Computed values

LiAsSe₂ in C2/m, No. 12 by GW (G0W0 from PBE) -> calculated lowest direct bandgap 0.677 eV [expt.: LiAsSe2 (Cc): optical gap 1.06 eV (at an unstated temperature)]
ZnF₂ in Fm3̄m, No. 225 by HSE06 -> calculated lowest direct bandgap 6.545 eV [expt.: ZnF2 (P42/mnm): band gap 7.0 eV]
La₂O₃ in P6/mmm, No. 191, relaxed from P321 by GW (G0W0 from PBE) -> calculated lowest direct bandgap 2.985 eV [expt.: La2O3 (C-form, Ia-3): optical gap 5.6 eV (film, onset of strong absorption, UV absorption edge)]
In₂AlSb₃ in I4̄m2, No. 119, under biaxial strain of -0.5% in the (001) plane by HSE06@PBE -> calculated lowest direct bandgap 0.783 eV